Computed values

- GaAlP2 (#160), Ga_Al^{0} (site 1 of 2), -2.4% biaxial strain in the (0001) plane (cubic {111}), 32-atom supercell, referenced to the pure elements: MACE-MPA-0 (machine-learned potential) defect formation energy 0.40 eV
- GaAl3Sb4 (#160): GGA-PBEsol cell parameter a 4.354 Å, lattice constant c 42.62 Å
- WTi3C4 (#166), (11-20) face, 4.6 Å slab: PET-MAD-S 1.6 (machine-learned potential) E_surf 3.78 J/m²
- InGaN2 (#31), (1 0 0) face, 5.1 Å slab: GGA-PBE average nearest-neighbor distance ⟨d_NN⟩ 1.958 Å, film thickness measured between the outermost atomic centers 3.647 Å, shortest interatomic contact 1.863 Å
- wurtzite CdS (P63mc), (10-10) surface, 14.3 Å film: GGA-PBEsol EA 4.60 eV; vs measured: CdS (P63mc): electron affinity = 4.8 eV (single crystal, photoemission)
- SnHgSe2 (Cm), sheet, 3 layers: r2SCAN+D3(BJ) (remark: doubtful) EA 4.74 eV
- PbSnO2 (P4mm), sheet, 2 layers: DFT-LDA (remark: doubtful) EA 4.45 eV
- Y2BiSb (#123): GGA-PBE cell volume per atom 30.8 Å3/atom